crystal & symmetry & case & method & remark & result & lab value \\
\hline
wurtzite aluminum antimonide & P6$_3$mc, #186 & - & DFT (PBEsol) & - & cell length a 4.349 Å; c 7.159 Å; crystal density 4.212 g/cm^3; mean distance to the closest neighbouring atom 2.668 Å; minimum nearest-neighbour distance 2.668 Å & AlSb (cubic, F-43m): density = 4.26 g/cm³ (298 K) \\
Hf$_3$WO$_8$ & C222, #21 & - & r2SCAN meta-GGA & doubtful & near-Fermi-level density of states (DOS, window half-width ≈ 0.4 eV) 0.507 states/eV per atom & - \\
Co2AgCu & Cm & (010) surface, 5.2 Å film & DFT (PBEsol) & - & mean distance to the closest neighbouring atom 2.360 Å; slab thickness between the outermost nuclei 4.206 Å; minimum nearest-neighbour distance 2.255 Å & - \\
RbO & Immm, #71 & - & MACE-MPA-0 (machine-learned potential) & - & volume per atom 23.1 Å³/atom & - \\
lead dibromide & P3m1, #156 & neutral lead self-interstitial, in the bromine-rich limit, using a cell of 36 atoms & DFT-LDA & doubtful: it includes the strain energy of another functional's geometry & formation energy E$_f$ 4.80 eV & - \\
PtNiGe2 & Pmc21 & (010) surface, 6.0 Å film & DFT (PBE) & - & near-Fermi-level density of states (DOS, window half-width ≈ 0.2 eV) 0.604 states/eV per atom & - \\
SnZn4O5 & I-4 & - & SevenNet-l3i5 (machine-learned potential) & - & volume per atom 13.7 Å³/atom & - \\
yttrium monoselenide & I4/mmm, #139 & neutral missing yttrium atom, (001) biaxial strain ε = -2%, 32-atom cell, Y-rich limit & DFT-LDA & doubtful: it includes the strain energy of another functional's geometry & formation energy E$_f$ 1.08 eV & - \\
TiB & Pnma & (001) surface, 6.8 Å film & DFT (PBEsol) & - & mean distance to the closest neighbouring atom 2.001 Å; slab thickness between the outermost nuclei 5.659 Å; minimum nearest-neighbour distance 1.723 Å & - \\
SiGe3N4O2 & P1 & - & PBE+D3(BJ) & doubtful & directionally averaged hole effective mass (harmonic mean) 2.515 m_e & - \\
Na$_4$HF$_3$ & Pm$\bar{3}$m, #221 & - & rev-vdW-DF2 & - & E$_f$ -2.15 eV atom⁻¹ & - \\
Si3CGe2 & P3m1 & - & DFT (PBE) & doubtful: it includes the strain energy of another functional's geometry & E$_f$ 0.34 eV atom⁻¹ & - \\
Ti$_2$N$_2$ClBr & Pmm2, #25 & free-standing 2D crystal, N = 3 layers & DFT-LDA & doubtful & electron affinity (EA) 5.85 eV & - \\
NbTaY$_3$La$_3$O$_{14}$ & P1, #1 & - & TPSS & doubtful: it includes the strain energy of another functional's geometry & mixing energy relative to La$_3$Y$_3$Ta$_2$O$_{14}$ and La$_3$Y$_3$Nb$_2$O$_{14}$ in the Pm structure 0.005 meV atom⁻¹ & - \\
Al$_2$InN$_3$ & Cm, #8 & - & r2SCAN meta-GGA & - & cell length a 12.00 Å; unit cell dimension b 3.233 Å; c 7.715 Å & - \\
Ga$_2$Li$_2$SO$_3$ & Pc, #7 & - & DFT (PBEsol) & - & volume per atom 12.6 Å³/atom & - \\
ZnMgO$_2$ & R3m, #160 & (11$\bar{2}$0) surface plane, 6.5 Å slab & DFT (PBE) & - & ionization potential 5.59 eV & - \\
cadmium metaarsenate & P$\bar{3}$1m, #162 & (11$\bar{2}$0) surface plane, 4.9 Å slab & DFT (PBEsol) & - & ionization potential 7.73 eV & - \\
Zn$_3$CdMg$_2$O$_6$ & C2, #5 & - & DFT (PBE) & - & crystal density 4.851 g/cm^3; mean distance to the closest neighbouring atom 2.006 Å; cell length a 10.42 Å; unit cell dimension b 4.720 Å; c 6.622 Å; β (conventional cell) 107.7 ° & - \\
Ge$_2$STe & Cm, #8 & neutral missing tellurium atom, relative to the pure elements, supercell of 36 atoms & SevenNet-l3i5 (machine-learned potential) & - & formation energy E$_f$ 1.67 eV & - \\
AlCu$_5$ & P2/m, #10 & - & EAM (force field) & without LO-TO splitting & maximum zone-center phonon frequency (no LO-TO splitting) 303 cm-1 & - \\
Mg4ZnO5 & Immm & - & HSE06@PBE & - & theoretical band-gap energy 5.22 eV & - \\
spinel zinc rhodium oxide & - & - & DFT (PBE) & - & volume per atom 11.4 Å³/atom & volume = 11.12 Å³/atom (diffraction) \\
BiTeI & P3m1 & sheet, 3 layers & PBE+D3(BJ) & - & cleavage energy 0.34 J m⁻² & - \\
VNbTa$_2$O$_{10}$ & Pm, #6 & - & HSE06+D3(BJ) & - & theoretical max. energy gap near E$_F$ 2.813 eV; theoretical energy gap between occupied and unoccupied states 2.813 eV & - \\
B2 PdCu & Pm$\bar{3}$m, #221 & manganese on the copper site, 1 in every 16 substituted & DFT (PBEsol) & - & energy of substitution -0.51 eV & - \\
Heusler Co2MnSi & Fm-3m & (110) surface, 5.9 Å film & DFT (PBEsol) & - & near-Fermi-level density of states (DOS, window half-width ≈ 0.2 eV) 0.840 states/eV per atom; degree of spin polarisation around E$_F$ 13.21 %; highest spin magnetic moment among all atomic sites 3.206 Bohr magnetons & - \\
BaSrHfZrO6 & P4/nmm & - & optB86b-vdW & doubtful: it includes the strain energy of another functional's geometry & mixing energy relative to BaSrHf$_2$O$_6$ and BaSrZr$_2$O$_6$ in the P4/mmm structure -0.180 meV atom⁻¹ & - \\
ZnO & F-43m & (110) surface, 4.8 Å film & DFT (PBEsol) & - & surface energy γ 1.09 J m⁻² & - \\
Li$_4$SSe & R$\bar{3}$m, #166 & (11$\bar{2}$0) surface plane, 6.2 Å slab & DFT (PBE) & - & mean distance to the closest neighbouring atom 2.443 Å; slab thickness between the outermost nuclei 4.301 Å; minimum nearest-neighbour distance 2.385 Å & - \\
theta-aluminium oxide & C2/m, #12 & (100) surface plane, 17.4 Å slab & PBE+D4 & doubtful: it includes the strain energy of another functional's geometry & surface energy γ 0.96 J m⁻² & Al2O3 (phase not stated): mean surface energy = 0.905 J/m² (polycrystal) \\
Ag$_3$Co & Pm$\bar{3}$m, #221 & - & RPBE & - & highest spin magnetic moment among all atomic sites 1.835 Bohr magnetons & - \\